PET-OMat, harmonic, on a structure that the potential relaxed and DFT didn't predicts that CsFeSbBr6 (P-1) has a minimum optical mode frequency at Γ from a machine-learning force field (MLFF, imaginary modes negative) of -136 cm^-1, a highest Γ-point phonon frequency without LO-TO splitting (machine-learning potential) of 229 cm^-1, a lowest cell-doubling zone-boundary phonon frequency (MLIP, imaginary modes shown as negative) of -136 cm^-1, a most negative phonon frequency (MLIP, 0 if no imaginary modes) of -136 cm^-1 and a MLIP maximum phonon frequency of 232 cm^-1.
r2SCAN+rVV10 predicts that Pt2Th (I4/mmm) has a net magnetization of 0.00 μB/atom.
r²SCAN predicts that H8Mg3Ti (Pm-3m) has a formation energy from the elements of -0.27 eV atom⁻¹.
r²SCAN gives PbBeO3 (C2/m) a net magnetization of 0.00 μB/atom.
In experiments on CuFeO2 (R-3m), the formation enthalpy is -127.3 kcal/mol (single crystal, 298 K). r²SCAN gives CuFeO2 (I-4m2) a formation energy from the elements of -1.15 eV atom⁻¹.
r2SCAN+rVV10 predicts that C2Ta3Te2 (P-3m1) has a density of 11.55 g/cm^3, an energy above the convex hull of competing phases of 98 meV/atom, an E_coh of 7.00 eV atom⁻¹ and a DOS at EF of 0.35 per eV per atom.
PET-MAD, by classical dynamics predicts that InNa3S3 (C2/c) (element: Na, temperature: 600, vacancies: 2) has a log10 Na self-diffusivity (or upper limit) in MD simulations with a universal machine-learned force field at T = 600 K and 2% Na-site vacancy concentration of -5.90 cm²/s, a log₁₀ σ_Na (ionic, 600 K, 2% of Na sites vacant, universal-potential MD, value or upper limit) of -1.25 S/cm and an activation energy of sodium self-diffusion with 2% vacancies on the sodium sublattice from molecular dynamics with a universal machine-learning interatomic potential of 0.35 eV.
Measurements on Co2TiO4 (Fd-3m) find a formation enthalpy of -1447 kJ/mol (298 K). PBE gives Co2TiO4 (Imma) a formation energy from the elements of -1.68 eV atom⁻¹.
r²SCAN gives AgAsCs2 (Cmcm) a density of 5.04 g/cm^3, an energy above the convex hull of competing phases of -44 meV/atom and an E_coh of 2.26 eV atom⁻¹.
G₀W₀@r2SCAN gives HLuO (P4_2/mmc) (start: r²SCAN) a minimum direct G0W0 band gap (r2SCAN starting point) of 5.18 eV and a ΔEg (direct minus fundamental, G0W0 from r²SCAN) of 0.60 eV.
HSE06 predicts that Ba2MoO6Sr (I4/m) has a calculated direct band gap of 3.68 eV.
r²SCAN gives FeKO3 (P4mm) a largest atom-resolved magnetic moment of 2.07 μB, a μ0M of 0.57 T, a magnitude of the spin polarization at the Fermi level of 17 % and a lowest energy among non-FM spin configurations, referenced to FM of 4 meV per magnetic atom.
HSE06 predicts that MgO7S2 (C2) has a cell volume per atom of 12.1 Å^3/atom.
r²SCAN gives AlB4Mo (Immm) a density of 5.38 g/cm^3, an E_coh of 5.88 eV atom⁻¹ and a DOS at EF of 0.273 per eV per atom.
r²SCAN predicts that CGd2I (R-3m) has a calculated band gap Eg of 0.00 eV.
Measurements on AsGe (C2/m) find a band gap of 0.8 eV (monoclinic layered, single crystal, 77 K, scanning tunnelling spectroscopy). HSE06 gives monoclinic AsGe (C2/m) a calculated band gap Eg of 0.95 eV.
r²SCAN predicts that Sc3Hf6Os3PtSi (P63/mmc) has a density of 12.34 g/cm^3, an E_coh of 6.69 eV atom⁻¹ and a DOS at EF of 0.495 per eV per atom.
r²SCAN predicts that H5Li3Zn (I4/mcm) has a net magnetization of 0.00 μB/atom.
r2SCAN+U predicts that V7O8 (C2) has a formation energy from the elements of -2.25 eV atom⁻¹.
r²SCAN gives FeLaSb2 (P4/nmm) a cell volume per atom of 25.5 Å^3/atom.
r2SCAN+rVV10 predicts that La2YWN5 (Fmmm) has a formation energy from the elements of -1.51 eV atom⁻¹.
r2SCAN+U+rVV10 predicts that CoI6Pt (C2) has a formation energy from the elements of -0.23 eV atom⁻¹.
r²SCAN gives CaCuH5Na2 (I4/mcm) a cell volume per atom of 11.3 Å^3/atom.
r2SCAN+U predicts that KMn3O6 (P2/m) has a formation energy from the elements of -1.91 eV atom⁻¹.